Computed values

Experimentally, unstrained RbMnSb (P4/nmm) has an ordered moment of 4.22 μB (powder, for Mn, 9.9 K, neutron diffraction). At the PBEsol level, RbMnSb (#129) ((001) biaxial strain, ε = +3%) shows a largest on-site spin moment of 3.834 Bohr magnetons and a mean in-plane stress (negative in compression) of 1.286 GPa.
According to PBE, cadmium chromite (CdCr2O4) (#227) (constrained to the CoCr2O4 lattice) has a largest on-site spin moment of 2.830 Bohr magnetons.
According to PBE+U, SrV4Au3O12 (#2) has a largest on-site spin moment of 1.840 Bohr magnetons.
According to HSE03, MgCuZnO3 (P3m1) has a largest on-site spin moment of 0.778 Bohr magnetons.
According to PBE+U, La4TiV2O12 (P1) has a largest on-site spin moment of 0.980 Bohr magnetons.
According to PBEsol, ZnFeGa4O8 (F-43m) (at 9 GPa) has a largest on-site spin moment of 3.134 Bohr magnetons.
At the PBEsol level, BiMn2SbO6 (#146) (magnetic ordering: ferromagnetic) shows a largest on-site spin moment of 3.673 Bohr magnetons.
At the PBE+U level, Ca5Co3Ge4O16 (P-1) shows a largest on-site spin moment of 2.740 Bohr magnetons.